First-principles data

UB12 in No. 225
functional: SevenNet-0 (machine-learned potential)
volume: 8 Å³/atom
experiment: volume = 8.01 Å³/atom (diffraction)

La2Te2S in No. 166, +1.5% equibiaxial strain in (0001)
functional: PBE0-1/3
calculated smallest direct gap: 3.071 eV